Computed values

scheelite-type erbium orthovanadate, Cl in an interstitial position by the study of a defect in DD-RSH-CAM (with r2SCAN's lattice and size correction) (remark: 4f levels left out) → donor level below the CBM (DD-RSH-CAM) 2.26 eV, EA − E_VBM of the defect (DD-RSH-CAM) 3.52 eV, distance of the deepest charge transition level from the closer band edge, calculated with DD-RSH-CAM 2.26 eV
FeB-type hafnium monoboride(1 0 1) surface by LDA → E_surf 2.82 J/m²
MgTa3Os4 in I4/mmm by r²SCAN → enthalpy of formation -0.40 eV atom⁻¹
LiCu2TaSe4 in P-42m, (102) surface by r²SCAN → E_surf 0.39 J/m²
M-yttrium tantalate in #15 by HSE → theoretical electronic band gap 5.71 eV [expt.: band gap 5.0 eV (transmittance)]
Sr32V7MoN32 in #1 by r²SCAN → density 4.56 g/cm³, energy relative to competing phases 23 meV per atom, cohesive energy Ec 4.55 eV atom⁻¹
Li15TlTa16O48 in #2 by r2SCANh → enthalpy of formation -2.80 eV atom⁻¹
Gd8Ga7AlO24 in P-1, (20-3) surface by r²SCAN → E_surf 1.39 J/m²